DFT results

| crystal | symmetry | case | experiment | functional | remark | result |
|---|---|---|---|---|---|---|
| zinc-blende CdSe | F-43m, no. 216 | +2.4% biaxial strain in the (110) plane | unstrained CdSe (P63mc): volume = 28.05 Å³/atom (diffraction) | SCAN+rVV10 | - | cell volume per atom 29.0 Å³/atom |
| Al5Rh2Ru3 | P2/m, no. 10 | - | - | PBEsol | - | cell volume per atom 13.1 Å³/atom |
| Hg8S7Se | P3m1, no. 156 | - | - | HSE12+SOC | - | computed E_g (direct) 0.216 eV |
| HgNa2SiS4 | I-42m, no. 121 | -4.5% uniaxial strain along [110] | - | HSE06 | without LO-TO splitting | ω_max(Γ) 553 cm-1 |
| RbSi | P3m1 | - | - | HSE06+D3(BJ) | doubtful: it includes the strain energy of another functional's geometry | E_f 0.11 eV atom⁻¹ |
| Ti6Fe4ZnIn | I4/mmm | - | - | BLYP | - | DOS within ~0.4 eV of E_F 0.755 states/eV per atom |
| Al4P3As | P3m1, no. 156 | - | - | HSE06 | - | cell volume per atom 21.1 Å³/atom |
| Rh4As4Te3S | Cm, no. 8 | on the lattice of Rh4As4Se3S | - | r2SCAN+D3(BJ)-ATM | - | computed energy band gap 0.00 eV |
| Ag4Nb | I4/m, no. 87 | -2% biaxial strain in the (001) plane | - | WC | - | DOS within ~0.2 eV of E_F 0.883 states/eV per atom |
| post-perovskite MgGeO3 | Cmcm | -1% biaxial strain in the (010) plane | - | vdW-DF-cx | - | strain energy E_s 2.934 meV atom⁻¹; average in-plane stress (tensile positive) -4.662 GPa |
| Ga3Rh2Ni | P4/mmm, no. 123 | - | - | PBEsol | - | resistivity ρ at 300 K 26.1 μΩ-cm |
| TaZrCo4Si4 | Cmmm, no. 65 | -1.6% biaxial strain in the (001) plane | - | r²SCAN | - | DOS within ~0.2 eV of E_F 0.403 states/eV per atom; strain energy E_s 10.09 meV atom⁻¹; average in-plane stress (tensile positive) -8.024 GPa |
| Tl3BiTe4 | I4/mmm | - | - | HSEsol | - | DOS within ~0.2 eV of E_F 0.470 states/eV per atom |
| Al4PdNiRu4 | Amm2, no. 38 | -1% uniaxial strain along [001] | - | PBEsol | - | lowest optical-branch frequency at the BZ center (negative for an imaginary mode) -50.92 cm-1 |
| MoTa3 | Cmmm, no. 65 | - | - | r2SCAN+D3(BJ)-ATM | - | DOS within ~0.2 eV of E_F 0.979 states/eV per atom |
| CdZn2SSe2 | Cm | +2% uniaxial strain along [100] | - | r²SCAN | - | lowest optical-branch frequency at the BZ center (negative for an imaginary mode) 54.57 cm-1; average high-frequency dielectric constant 6.182; zero-frequency electronic refractive index (directional average) 2.486 |